Computed values

According to DFT-LDA, CuLuNO in P4/mmm (remark: doubtful: it includes the strain energy of another functional's geometry) has a formation energy of -1.52 eV/atom. According to GGA-PBEsol, Zn2YCaGe2 in P-3m1 has a formation energy of -0.62 eV/atom. According to PET-MAD-S 1.6+D3(BJ) (machine-learned potential), TiSr2O4 in Pbam (remark: without LO-TO splitting) has a highest zone-center phonon of 668 cm-1. Experiment gives TiSr2O4 (I4/mmm) a highest zone-centre phonon of 578 cm⁻¹ (powder, Raman). According to r²SCAN, MgLi2GeS2Se2 in C2 (remark: doubtful) has a hole mass (harmonic mean over directions) of 1.508 m_e. At the r²SCAN+rVV10 level, SbAsSe3 in C2/m (remark: doubtful: it includes the strain energy of another functional's geometry) shows a formation energy of -0.18 eV/atom. According to GGA-PBEsol, wakefieldite (VYO4) has a shear modulus (Hill average) of 50.70 GPa, a Young's modulus (Hill average) of 135.5 GPa, an elastic constant C11 of 248.2 GPa, an elastic constant C12 of 50.72 GPa, an elastic constant C13 of 87.29 GPa and an elastic constant C33 of 316.2 GPa. When it is measured, the Young's modulus is 133 GPa, the C11 is 244.5 GPa (zircon, 300 K, ultrasonic), the C12 is 48.9 GPa, the C13 is 81.2 GPa and the C33 is 313.7 GPa (zircon, 300 K, ultrasonic). At the GGA-PBEsol level, Al2In2PSb3 in R3m shows a density of states within about 0.2 eV of the Fermi level of 0.053 states/eV per atom, a shear modulus (Hill average) of 24.20 GPa, a Young's modulus (Hill average) of 62.80 GPa, an elastic constant C11 of 84.94 GPa, an elastic constant C12 of 35.85 GPa and an elastic constant C13 of 30.47 GPa. According to r²SCAN, Zn4CaSe5 in I-4m2 has a lowest optical phonon at the zone centre (negative if imaginary) of 25.19 cm⁻¹, a mean electronic relative permittivity of 5.823 and a long-wavelength refractive index (mean over directions) of 2.413. According to HSE, BiRh2Ti2As in P-4m2 has a volume of 18.1 Å³/atom. At the r²SCAN level, CoTa in Cmcm shows an electron-phonon coupling constant λ of 0.167 and an electrons' mean free path at 300 K of 13.85 nm. According to HSE, Ba2SrNP in P4/mmm has a volume of 29.3 Å³/atom. According to r²SCAN, ordered In0.5Al0.5P in I-42d (under biaxial strain of +1.5% in the (001) plane) has an energy relative to the unstrained cell of 3.572 meV/atom and a mean in-plane stress, positive in tension of 1.638 GPa.